First-principles data

With r²SCAN, we obtain for Y3Ir3Sn in Cmcm an average volume per atom of 21.6 Å3/atom.

Calculations on Be2GeO4 in R-3 with HSE yield an average volume per atom of 9.4 Å3/atom.

Calculations on La3Te3S in #161 with r2SCAN+rVV10 yield an average volume per atom of 30.1 Å3/atom.

With r²SCAN, we obtain for manganese arsenide in #194 an average volume per atom of 17.9 Å3/atom. Experiment gives MnAs (Pnma) a volume of 16.73 Å³/atom (diffraction).

Calculations on K2B3C2N in #5 with r2SCAN+rVV10 yield an average volume per atom of 21.6 Å3/atom.

With r²SCAN, we obtain for thallium niobate in #227 an average volume per atom of 15.2 Å3/atom.

Calculations on Y3Bi2Se in #164 with r2SCAN+rVV10 yield an average volume per atom of 28.6 Å3/atom.

Calculations on Cu3GeTa3O11 in #167 with r2SCAN+U yield an average volume per atom of 11.1 Å3/atom.

Calculations on Ca2YTh3Sb6 in #15 with r²SCAN yield an average volume per atom of 32.2 Å3/atom.

Calculations on K12Ti11WS30 in #1 with r2SCANh yield an average volume per atom of 24.2 Å3/atom.

Calculations on (H3O)CdI2Cl in #164 with r2SCAN+rVV10 yield an average volume per atom of 21.5 Å3/atom.

With r2SCAN+rVV10, we obtain for Li6AcSb3 in R-3m an average volume per atom of 21.6 Å3/atom.

With r²SCAN, we obtain for Co2Pd2Pt in I4/mmm an average volume per atom of 13.6 Å3/atom.

With r²SCAN, we obtain for InTaO4 in P4/m an average volume per atom of 15.9 Å3/atom. Experiment gives InTaO4 (P2/c) a volume of 11.98 Å³/atom (diffraction).

With r2SCAN+rVV10, we obtain for SrSnAs2 in I4/mcm an average volume per atom of 25.8 Å3/atom.

Calculations on InP6N11 in C2/m with r2SCAN+rVV10 yield an average volume per atom of 10.5 Å3/atom.

Calculations on HfTi2Hg2C2 in #166 with r²SCAN yield an average volume per atom of 15.2 Å3/atom.

With r2SCAN+rVV10, we obtain for CsHfZrTi4GaSi9Te2 in #6 an average volume per atom of 17.9 Å3/atom.

With r²SCAN, we obtain for Se6S in #5 an average volume per atom of 29.0 Å3/atom.

Calculations on Zr5CuSn3 in #193 with r²SCAN yield an average volume per atom of 21.1 Å3/atom.

Calculations on Zr2Au2N in #166 with r²SCAN yield an average volume per atom of 16.9 Å3/atom.

With r²SCAN, we obtain for ordered Mg2.5Hg0.5PdPt2 in #123 an average volume per atom of 15.8 Å3/atom.

With r2SCAN+rVV10, we obtain for InSb3Se6 in #11 an average volume per atom of 27.6 Å3/atom.

With r²SCAN, we obtain for Ca3La2Te2O12 in #14 an average volume per atom of 14.0 Å3/atom.